(11-20)-oriented NbTaN2 surface [P-6m2, #187], 5.8 Å thick
functional: DFT (r2SCAN)
DOS near EF (about ±0.2 eV): 0.583 states/eV per atom

(11-20)-oriented WC-type tantalum carbide surface, 9.1 Å thick
functional: DFT (PBEsol)
DOS near EF (about ±0.2 eV): 0.551 states/eV per atom

(101)-oriented Co2EuAs2 surface [I4/mmm, #139], 7.4 Å thick
functional: DFT (PBEsol)
remark: doubtful
DOS near EF (about ±0.2 eV): 1.134 states/eV per atom
spin polarization around the Fermi energy: 57.70 %

NaAlSi [P4/nmm]
functional: DFT (PBEsol)
DOS near EF (about ±0.2 eV): 0.144 states/eV per atom

(10-11)-oriented Cu4Pt surface [R-3m, #166], 9.1 Å thick
functional: DFT (r2SCAN)
remark: doubtful: the k-mesh, or the interpolation on it, may be too coarse
DOS near EF (about ±0.2 eV): 0.369 states/eV per atom

tantalum nitride, (10-10) film, ~8 Å thick, outermost Ta replaced by Nb
functional: DFT (PBE)
DOS near EF (about ±0.2 eV): 0.426 states/eV per atom

TaZrS4 [P2/m]
functional: r2SCAN+rVV10
DOS near EF (about ±0.2 eV): 0.328 states/eV per atom

SnZrS2Se2 [Pm, #6], sheet, 1 monolayer
functional: DFT-LDA
DOS near EF (about ±0.2 eV): 0.192 states/eV per atom

(100)-oriented marcasite-type nickel diarsenide surface, 9.5 Å thick
functional: DFT (PBE)
DOS near EF (about ±0.2 eV): 0.329 states/eV per atom

(001)-oriented MoSi surface [P213, #198], 9.7 Å thick
functional: DFT-LDA
DOS near EF (about ±0.2 eV): 0.705 states/eV per atom

(100)-oriented NiTiGe2 surface [Pmn21, #31], 5.8 Å thick
functional: DFT-LDA
DOS near EF (about ±0.2 eV): 0.794 states/eV per atom

HfZrN2 [C2/m], (010) surface, 8.1 Å film
functional: DFT (PBE)
remark: doubtful
DOS near EF (about ±0.2 eV): 0.610 states/eV per atom

(0001)-oriented Mo2As2O surface [R-3m, #166], 6.3 Å thick
functional: DFT (PBEsol)
DOS near EF (about ±0.2 eV): 1.014 states/eV per atom

(11-20)-oriented MnSiSb2 surface [P3m1, #156], 4.0 Å thick
functional: DFT (PBEsol)
DOS near EF (about ±0.2 eV): 0.319 states/eV per atom
spin polarization around the Fermi energy: 2.03 %
largest local magnetic moment (spin contribution): 4.165 μ_B

AlB2-type yttrium diboride
functional: optB88-vdW
DOS near EF (about ±0.2 eV): 0.317 states/eV per atom
mean carrier speed at the Fermi energy: 6.065 10⁵ m/s

rock-salt yttrium bismuthide
functional: DFT (PBE)
DOS near EF (about ±0.2 eV): 0.150 states/eV per atom
mean carrier speed at the Fermi energy: 6.967 10⁵ m/s

(001)-oriented NiCoFe surface [P2/m, #10], 12.3 Å thick
functional: DFT (PBE)
DOS near EF (about ±0.2 eV): 0.876 states/eV per atom
spin polarization around the Fermi energy: -64.34 %
largest local magnetic moment (spin contribution): 2.776 μ_B

Ni2GeSi [P21/m]
functional: DFT (PBEsol)
DOS near EF (about ±0.2 eV): 0.288 states/eV per atom

ScVSi4 [F222], (110) surface, 8.4 Å film
functional: revPBE
DOS near EF (about ±0.2 eV): 0.722 states/eV per atom

MnFeNi [P3m1]
functional: DFT (PBEsol)
DOS near EF (about ±0.2 eV): 1.289 states/eV per atom
mean carrier speed at the Fermi energy: 2.781 10⁵ m/s
modulus of rigidity (Hill average): 144.1 GPa
Young's modulus (Voigt–Reuss–Hill average): 369.1 GPa
elastic constant C11: 530.5 GPa
elastic constant C12: 196.8 GPa
experimental value: MnFeNi (alloy, Fm-3m): shear modulus 76.1 GPa (293 K)

AgCu2Sn [P21/m], (100) surface, 10.0 Å film
functional: DFT (PBEsol)
DOS near EF (about ±0.2 eV): 0.359 states/eV per atom

(0001)-oriented α-zirconium surface, 7.7 Å thick
functional: DFT (PBEsol)
DOS near EF (about ±0.2 eV): 1.635 states/eV per atom

Al3In [Pmmm, #47]
functional: DFT-LDA
DOS near EF (about ±0.2 eV): 0.415 states/eV per atom

(11-20)-oriented PtPdSbI surface [P3m1, #156], 4.2 Å thick
functional: DFT (PBEsol)
DOS near EF (about ±0.2 eV): 0.651 states/eV per atom